First-principles data

Task: estimate the MACE-MPA-0 (machine-learned potential) result for S-phase MgCuAl2.
Answer: mean atomic volume 16.5 A^3/atom
When MgCuAl2 (Cmcm) is measured, the volume is 16.55 Å³/atom (diffraction).

Task: estimate the PET-OMAD-S (machine-learned potential) result for SiC2N4 (Pn-3m, cubic).
Answer: mean atomic volume 21.2 A^3/atom

Q: What does MACE-MPA-0+D3(BJ) (machine-learned potential) give for H5As2PO10 (P-1, triclinic)?
A: The mean atomic volume is 10.4 A^3/atom.

Q: What does SevenNet-0+D3(BJ) (machine-learned potential) give for Li2TaNbO6 (R3, rhombohedral)?
A: The mean atomic volume is 10.7 A^3/atom.

Task: estimate the PET-MAD-S 1.6 (machine-learned potential) result for Ge3SnSi2N8 (Pm, monoclinic).
Answer: mean atomic volume 12.3 A^3/atom

Task: estimate the PBEsol result for Hg3STe2 (P3m1, trigonal).
Answer: mean atomic volume 31.6 A^3/atom

Q: What does PET-OMat-S (machine-learned potential) give for HfTaN2 (P-6m2, hexagonal)?
A: The mean atomic volume is 11.1 A^3/atom.

Q: What does PBEsol give for MgHfRe2Fe2 (Pm, monoclinic)?
A: The mean atomic volume is 14.8 A^3/atom.